Computed values

According to PBEsol, CeAlGe (I4₁md) (+3% uniaxial strain along [100]) has a net magnetic moment μ of 0.30 Bohr magnetons per atom. Measurements on unstrained CeAlGe (I41md) find a saturation moment per atom of 0.4 μB (in a saturating field, along c, 1.8 K, vibrating-sample magnetometry at 140 kOe).
At the PBE level, Ti₃V₃Sn₅ (P6₃/mmc) shows a net magnetic moment μ of 0.00 Bohr magnetons per atom.
According to PW91, MnVC2 (Amm2) has a net magnetic moment μ of 0.17 Bohr magnetons per atom.
According to PBE+U, EuCo5As3 (Cmcm) has a net magnetic moment μ of 0.64 Bohr magnetons per atom.
At the PBEsol level, a sheet of RuFeCl₆ shows a net magnetic moment μ of 0.49 Bohr magnetons per atom.
At the PBEsol level, GdYbAl₂O₆ (P-3m1) (at 2.5 GPa) (remark: 4f moments left out) shows a net magnetic moment μ of 0.70 Bohr magnetons per atom.
According to PBEsol, TiTaO₄ (Pmn2₁) has a net magnetic moment μ of 0.08 Bohr magnetons per atom.
At the SCAN level, sodium cobalt oxide (Pmmn) shows a net magnetic moment μ of 0.50 Bohr magnetons per atom.
At the HSE06 level, Li₇Mn₄IrO₁₂ (C2) shows a net magnetic moment μ of 0.58 Bohr magnetons per atom.
According to PBEsol, Co₂PtPd₂Ni₃ (Pmm2) has a net magnetic moment μ of 0.88 Bohr magnetons per atom.
At the PBE+U level, Zn₂V₂CrO₈ (Cmce) shows a net magnetic moment μ of 0.31 Bohr magnetons per atom.
According to PBE, spinel zinc thiochromite has a net magnetic moment μ of 0.86 Bohr magnetons per atom. In the lab, ZnCr2S4 (Fd-3m) shows a saturation moment per atom of 0.8571 μB (single crystal, in a saturating field, 1.5 K, pulsed-field magnetisation).